Crystal, Space group, Case, measured, Theory, Remark, Result
CaCdSi, "P6₃/mmc, No. 194", -, -, HSE06, -, computed band gap 0.00 eV
V₃Mo, "Fm-3m, No. 225", -, -, PET-OMAD-S (machine-learned potential), -, shear modulus (VRH average) 25.07 GPa; E_VRH 71.97 GPa; highest zone-center phonon frequency of the computed cell 300.6 cm^-1; alloy formation energy referenced to the Im-3m phases of molybdenum and vanadium -79.42 meV atom⁻¹; polycrystalline Poisson's ratio ν (Hill average) 0.436; longitudinal sound speed in the polycrystalline material 5.354 km s⁻¹
In₄PbS₃, "I4/mmm, No. 139", -, -, r²SCAN, -, lowest q = 0 optical phonon frequency ν_opt (minus sign if imaginary) -39.19 cm^-1
KAlS₂, "C2/c, No. 15", -, -, PBEsol+SOC, -, effective mass of electrons 0.33 m0
Ga₂B₂AsPSb₂, "C2, No. 5", -, -, revTPSS, doubtful: the gap is so narrow that the bands may be inverted, effective mass of electrons 0.26 m0
La₆Cu₃Ni, "Amm2, No. 38", -, -, GGA-PBEsol, -, cell volume per atom 24.8 Å³ per atom
Pd₅Zn, "Cmmm, No. 65", -, -, r²SCAN, -, cell volume per atom 14.6 Å³ per atom
TiMn₇Ge₄, "C2/m, No. 12", -, -, GGA-PBEsol, -, ΔH_f -0.16 eV/atom
Ca3Sr3As4P2, P-62m, -, -, HSEsol, -, computed band gap 0.32 eV
La₂RhAuC, "P4/mmm, No. 123", -, -, HSE06, -, computed band gap 0.00 eV
BiCuHfS₄, "Imma, No. 74", -, -, GGA-PBEsol, -, Debye temperature from elastic constants 268.8 K
SrPdMg, P-6m2, on the lattice of SrPdIn, -, HSE06, -, computed band gap 0.00 eV
LaPt2Sn2, I4/mmm, -, -, MACE-MPA-0 (machine-learned potential), -, bulk modulus K 89 GPa
ZrPd, P4/nmm, -, -, r²SCAN, doubtful, mean carrier speed at the Fermi energy 2.952 10⁵ m/s
Ba2SiO4, Fddd, -, Ba2SiO4 (Pnma): volume = 15.84 Å³/atom (diffraction), r²SCANh, -, cell volume per atom 17.4 Å³ per atom
RuNi₂Cu, "P-6m2, No. 187", -, -, MACE-MPA-0 (machine-learned potential), -, shear modulus (VRH average) 81.31 GPa; E_VRH 212.7 GPa; C11 303.6 GPa; C12 144.2 GPa; C13 106.2 GPa; C33 341.2 GPa